Calculations on PbSn₄SeTe₄ [I4/mmm] with r2SCAN yield a formation energy from the elements of -0.34 eV atom⁻¹.
With GAM, we obtain for Ti₂Ni₂Sn [P4₂/mnm] (remark: doubtful: it includes the strain energy of another functional's geometry) a formation energy from the elements of -0.43 eV atom⁻¹.
With PBEsol, we obtain for CoPt₂Cu₂ [R3̄m] a formation energy from the elements of -0.05 eV atom⁻¹.
Calculations on TiAuZn₂ [Fm3̄m] with PBEsol yield a formation energy from the elements of -0.25 eV atom⁻¹.
With PET-MAD-S 1.6 (machine-learned potential), we obtain for SrAg₂In₅ [Immm] a formation energy from the elements of -0.27 eV atom⁻¹.
Calculations on CuGaGe [F4̄3m] with PBEsol yield a formation energy from the elements of -0.03 eV atom⁻¹.
Calculations on SiO₂ [P2₁2₁2₁] with LDA (remark: doubtful: it includes the strain energy of another functional's geometry) yield a formation energy from the elements of -3.03 eV atom⁻¹. As measured, SiO2 (phase not stated) has a formation enthalpy of -911 kJ/mol.
Calculations on half-Heusler TiRhSb [F4̄3m] with PBEsol yield a formation energy from the elements of -0.84 eV atom⁻¹.
Calculations on MgGa₅O₈ [F4̄3m] with MACE-MPA-0 (machine-learned potential) yield a formation energy from the elements of -2.06 eV atom⁻¹.
With HSE06, we obtain for Ta2NbP [Cmcm] (remark: doubtful: it includes the strain energy of another functional's geometry) a formation energy from the elements of -0.76 eV atom⁻¹.
Calculations on FeRh₂Pt [I4̄m2] with vdW-DF2 (remark: doubtful: it includes the strain energy of another functional's geometry) yield a formation energy from the elements of 0.00 eV atom⁻¹.
With HSE06, we obtain for Ca₂AuAsO₆ [C2/m] a formation energy from the elements of -1.78 eV atom⁻¹.
Calculations on Fe₃Co₃Ni₂ [R3̄m] with PBEsol yield a formation energy from the elements of 0.05 eV atom⁻¹.
Calculations on BeCu2Br4 [I-42m] with PBEsol yield a formation energy from the elements of -0.68 eV atom⁻¹.
Calculations on BaAl₂O₄ [Ama2] with SCAN (remark: doubtful: it includes the strain energy of another functional's geometry) yield a formation energy from the elements of -3.43 eV atom⁻¹. In the lab, BaAl2O4 (P63) shows a formation enthalpy of -2324 kJ/mol (298 K, Kubaschewski's thermochemical tables).
With LAK, we obtain for Nb₂MoSi₂ [P4/mbm] (remark: doubtful: it includes the strain energy of another functional's geometry) a formation energy from the elements of -0.56 eV atom⁻¹.
With MS1, we obtain for CaPtAl [P6̄2m] (remark: doubtful: it includes the strain energy of another functional's geometry) a formation energy from the elements of -0.89 eV atom⁻¹.
With PBEsol, we obtain for InAlSe₃ [Cc] a formation energy from the elements of -0.64 eV atom⁻¹.
Calculations on CaTaNO₂ [I4/mcm] with r2SCAN yield a formation energy from the elements of -2.63 eV atom⁻¹.
Calculations on Zr₆NbBi [Amm2] with r2SCAN yield a formation energy from the elements of -0.06 eV atom⁻¹.
With PET-OMat-S (machine-learned potential), we obtain for ZrNi₂Si₂ [P4/nmm] a formation energy from the elements of -0.81 eV atom⁻¹.
Calculations on Hf8Ni4As3P [Cm] with r2SCAN+rVV10 (remark: doubtful: it includes the strain energy of another functional's geometry) yield a formation energy from the elements of -0.92 eV atom⁻¹.
Calculations on Pt2PdTe3Se3 [P31m] with r2SCAN (remark: doubtful: it includes the strain energy of another functional's geometry) yield a formation energy from the elements of -0.39 eV atom⁻¹.
Calculations on InAl3As3Sb [P3m1] with PET-OMat-S (machine-learned potential) yield a formation energy from the elements of -0.30 eV atom⁻¹.
With WC, we obtain for VRuCoGa [F-43m] (remark: doubtful: it includes the strain energy of another functional's geometry) a formation energy from the elements of -0.32 eV atom⁻¹.
Calculations on a 2D sheet of In₂Ga₂SSe₃ [Pm] (1 ML) with LDA (remark: doubtful: it includes the strain energy of another functional's geometry) yield a formation energy from the elements of -0.50 eV atom⁻¹.
Calculations on Ba₃Sr₂CaPd₃Ag₃ [C2] with r2SCAN+D3(BJ) yield a formation energy from the elements of -0.40 eV atom⁻¹.
Calculations on TiCoPtGa [I4̄m2] with SCAN+rVV10 (remark: doubtful: it includes the strain energy of another functional's geometry) yield a formation energy from the elements of -0.80 eV atom⁻¹.
With r2SCAN, we obtain for YTa3N6 [P21/m] a formation energy from the elements of -1.38 eV atom⁻¹.
With r2SCAN, we obtain for TaMoRuCoRh₄ [Amm2] a formation energy from the elements of -0.31 eV atom⁻¹.
Calculations on TiTa₂Si₅Ge [C2] with PBEsol yield a formation energy from the elements of -0.58 eV atom⁻¹.
With r2SCAN+D3(BJ), we obtain for V₃C [Pmmn] a formation energy from the elements of -0.39 eV atom⁻¹.